Cs2Hg3S4 (Ibam): theory against experiment

Volume. Calculations give 30.35 Å³/atom with HSE06, 30.5 Å³/atom with PBE0, 29.88 Å³/atom with SCAN, 28.73 Å³/atom with PBEsol, 30.13 Å³/atom with r2SCAN, 31.41 Å³/atom with PBE, 29.92 Å³/atom with optB88-vdW, 29.9 Å³/atom with revTPSS, 29.4 Å³/atom with PBE+D3, 27.24 Å³/atom with LDA, 28.81 Å³/atom with HSEsol, 33.11 Å³/atom with B3LYP, 29.18 Å³/atom with vdW-DF3-opt2 and 30.11 Å³/atom with r²SCAN-L. Measurements give 29.19 Å³/atom (293 K, diffraction).

Band gap. Calculations give 2.28 eV with r²SCAN+D4, 1.85 eV with AM05, 3.50 eV with PBE0, 2.80 eV with PBEsol-1/2, on the r²SCAN+rVV10 structure, 3.56 eV with QSGW with the vertex, on the r²SCAN+rVV10 structure, 3.44 eV with mTASK, on the r²SCAN+rVV10 structure, 2.99 eV with B3LYP, 2.78 eV with HSEsol, 1.68 eV with LDA, 1.72 eV with PBEsol, 1.81 eV with PBE+D3, 1.76 eV with PBE, 1.81 eV with BEEF-vdW and 2.83 eV with HSE06. Experiment gives 2.81 eV (direct) and 2.8 eV (optical gap, roughly, at an unstated temperature).